DFT results

| Compound | Symmetry | System | Method | Remark | Result | measured |
|---|---|---|---|---|---|---|
| Sc2CoGa | #123 | neutral Ga-site vacancy (V_{Ga}), 32-atom host supercell, chemical potentials taken from the elemental phases | hybrid DFT (HSE06) | doubtful: it includes the strain energy of another functional's geometry | E_form 2.0 eV | - |
| LaSbP2 | Cm | Ba substituting for La, 11.1% Ba | DFT (PBEsol) | - | calculated E_LUMO − E_HOMO 0.000 eV | - |
| GaAl5P3Sb3 | #25 | P-site Ge (Ge_{P}) (site 2 of 2), on 1 of 6 sublattice sites | hybrid DFT (HSE06) | - | calculated maximum bandgap in the neighbourhood of the Fermi energy 0.618 eV; calculated E_LUMO − E_HOMO 0.000 eV | - |
| Ca6TiO8 | Fm-3m | neutral Ti-on-Ca antisite, 30-atom cell | WC | - | total magnetic moment per cell 2 μ_B; largest atomic spin magnetic moment 1.228 μ_B | - |
| Sr5In3 | #69 | In-site Cd (Cd_{In}) (site 1 of 3), on 1 of 12 sublattice sites | DFT (r2SCAN) | - | energy of substitution 0.7 eV | - |
| Nb4InGaB2 | #187 | Ga-site Hg (Hg_{Ga}), on 1 of 4 sublattice sites | vdW-DF-cx | doubtful: it includes the strain energy of another functional's geometry | energy of substitution 0.3 eV | - |
| Ca10PbSb5 | C2/m | close pair | hybrid DFT (HSE06) | doubtful: the average over energy may be far from the value at the Fermi level itself, and can even change the other way | DOS within ~0.4 eV of EF 0.183 states/eV per atom | - |
| Ca4Ga2Al (10-11) surface | #166 | thickness t = 8.7 Å | DFT (PBEsol) | - | electron work function 2.9 eV | - |
| monazite-type bismuth phosphate | - | P-site Si (Si_{P}), on 1 of 4 sublattice sites | PBE0 | - | calculated maximum bandgap in the neighbourhood of the Fermi energy 4.060 eV; calculated E_LUMO − E_HOMO 1.676 eV; total magnetic moment per cell 1 μ_B; largest atomic spin magnetic moment 0.526 μ_B | undoped BiPO4 (P21/c): band gap = 3.92 eV (powder, diffuse reflectance) |
| lanthanum dibromide | - | Br-site Se (Se_{Br}) in a sheet, on 1 of 24 sublattice sites | SevenNet-0 (machine-learned potential) | - | energy of substitution -0.4 eV | - |
| La3Y2 | #166 | - | DFT (PBEsol) | - | cell volume per atom 33 Å3/atom | - |
| ZrSn2S3Se3 | #156 | S-site P (P_{S}) (site 3 of 3), on 1 of 12 sublattice sites | HSE06+D3(BJ) | doubtful | calculated maximum bandgap in the neighbourhood of the Fermi energy 0.315 eV | - |
| copper metavanadate | #2 | - | MVS | - | largest atomic spin magnetic moment 0.614 μ_B | ordered moment = 0.72 μB (for Cu, assuming one of two possible magnetic structures, extrapolated to 0 K, by neutron diffraction, on a powder) |
| TaTi2Sn2Se10 | C2/m | - | rVV10 | - | cell volume per atom 25 Å3/atom | - |
| calcium carbonate | #2 | neutral interstitial C (C_{i}), 30-atom host supercell, chemical potentials taken from the elemental phases | DFT (r2SCAN) | - | E_form 4.1 eV | - |
| WMo3Se7Te | #156 | - | r²SCAN+D3(BJ)-ATM | - | calculated maximum bandgap in the neighbourhood of the Fermi energy 0.614 eV; calculated E_LUMO − E_HOMO 0.614 eV | - |
| Sr3Sc2Cu2O5Se2 | I4/mmm | neutral Sc vacancy, 28-atom cell | hybrid DFT (HSE06) | doubtful: the moment doesn't fit the electron count, so bands are partly filled on this k-mesh | calculated maximum bandgap in the neighbourhood of the Fermi energy 2.668 eV; calculated E_LUMO − E_HOMO 0.000 eV; total magnetic moment per cell 1.5 μ_B; largest atomic spin magnetic moment 0.513 μ_B | undoped Sr3Sc2Cu2O5Se2 (I4/mmm): band gap = 2.9 eV |
| MoSi2-type Ti2Pd | #139 | Pd-site Pt (Pt_{Pd}), 20% Pt-doped | DFT (r2SCAN) | - | a-axis lattice constant 3.109 Å; length of lattice vector c 9.880 Å; average distance from the dopant site to its 8 nearest neighbors 2.727 Å; relative variation of the volume per atom -0.115 % | - |
| LaY4As5 | C2/m | (110) surface, 7.8 Å film | DFT (r2SCAN) | - | mean nearest-neighbour distance 2.741 Å; slab thickness d between the centres of the outermost atoms 7.071 Å; shortest interatomic distance 2.611 Å | - |
| LaBiO2Se | P21/m | - | SevenNet-l3i5 (machine-learned potential) | - | ΔHf -2.0 eV/atom | - |
| Sc5SbTe4 | #87 | Te-site Br (Br_{Te}), on 1 of 12 sublattice sites | DFT (r2SCAN) | - | energy of substitution 0.6 eV | - |
| strontium hexafluorotitanate | #166 | - | PET-MAD-S 1.6 (machine-learned potential) | - | cell volume per atom 13 Å3/atom | - |
| MgRuO4 | P21/c | (001) surface, 10.0 Å film | DFT (r2SCAN) | - | electron work function 5.6 eV | - |
| orthorhombic SrSnO3 | Pnma | S substituting for O (5-fold site), 8.33% S | DFT (PBEsol) | - | a-axis lattice constant 5.883 Å; b 8.140 Å; length of lattice vector c 5.865 Å; average distance from the dopant site to its 2 nearest neighbors 2.394 Å; relative variation of the volume per atom 6.066 % | - |